Calculated properties

Ga2TeSe, neutral missing Ga atom (VGa) (next to 1 Ga and 3 Te) in a sheet, 36-atom supercell
functional: GGA-PBEsol
remark: doubtful
E_vac − EF: 4.86 eV

1T-NiTe2(11-20) slab, t_film = 7.7 Å
functional: r²SCAN
E_vac − EF: 4.77 eV
experiment: NiTe2 (P-3m1): work function = 4.5 eV (single crystal, (0001) face, 300 K, low-energy cutoff in two-photon photoemission)